{"formula": "hexagonal Sc-Ag-Sn compound ScAgSn", "sg": "P63mc, #186", "measured": "ScAgSn (P-62m): volume = 20.94 Å³/atom (293 K, diffraction)", "xc": "r2SCAN meta-GGA", "volume [Å³ per atom]": 21.5}